First-principles data

- Y3N2 in R-3m, neutral Y vacancy (3-fold site), 35-atom cell, N-rich: DFT-PBEsol energy of formation 0.4 eV
- WTiSiC3 in P3m1, #156: DFT-r2SCAN atomic volume 12 Å^3/atom
- Sn3Se4 in C2/m, #12: r2SCAN+D3(BJ)-ATM DOS near E_F (about ±0.2 eV) 0.369 states/eV per atom
- MoNi2Si3 in R3m, #160, Sb replacing Si (SbSi) (site 2 of 3), sublattice concentration 1/12: optB88-vdW DOS near E_F (about ±0.4 eV) 0.517 states/eV per atom
- Sc4InBiN2 in P-6m2: DFT (LDA) calculated bandgap energy 0.0 eV
- Rb2LiTiCl6 in P-3m1, neutral Ti interstitial, 30-atom cell: DFT-r2SCAN largest displacement magnitude among host-lattice atoms 2.490 Å
- SrIr2Ge2 in I4/mmm, (100) surface, 8.4 Å film: r2SCAN+SOC (remark: doubtful) electron work function 4.0 eV
- magnesium heptaboride (MgB7) in C2/m, #12, P replacing B (PB) (site 1 of 5), sublattice concentration 1/56: DFT-PBEsol substitutional energy 3.2 eV
- LuAuSi(11-20) slab in P-6m2, #187, t_film = 6.4 Å: PET-MAD-S 1.6 (machine-learned potential) (remark: doubtful) surface energy per unit area 1.5 J m⁻²
- Rh2Ga2Ge in P-3m1, #164: DFT-r2SCAN DOS near E_F (about ±0.2 eV) 0.462 states/eV per atom
- Sc6MgZnO2 in Fm-3m, #225: DFT-PBEsol incompressibility 100 GPa
- dihafnium sulfide (Hf2S) in P63/mmc, #194, Y replacing Hf (YHf), sublattice concentration 1/16: DFT-r2SCAN lattice parameter a 3.401 Å, c 11.82 Å, avg. dopant–NN distance (3 neighbors) 2.716 Å, volume change per atom 1.883 %
- YSc2In2N5(110) slab in I4/mmm, #139, t_film = 7.0 Å: DFT-PBEsol VBM depth below vacuum 3.8 eV
- GdNbO4 in C2/c: r2SCANh calculated widest band gap in the vicinity of the Fermi level 4.916 eV, calculated gap between the highest occupied and lowest unoccupied levels 4.916 eV, maximum site-projected spin moment 6.950 μB; vs experiment: band gap 4.93 eV (monoclinic fergusonite, powder, UV-vis diffuse reflectance)
- Ba2SrIn in I-4, #82: rev-vdW-DF2 (remark: doubtful: it includes the strain energy of another functional's geometry) E_form -0.2 eV atom⁻¹
- Ga7AlP4As4 in P3m1, #156: GFN1-xTB (tight binding) elastic modulus C44 27.45 GPa, isotropic Poisson ratio (VRH) 0.274, Vickers hardness predicted by an empirical model 5.104 GPa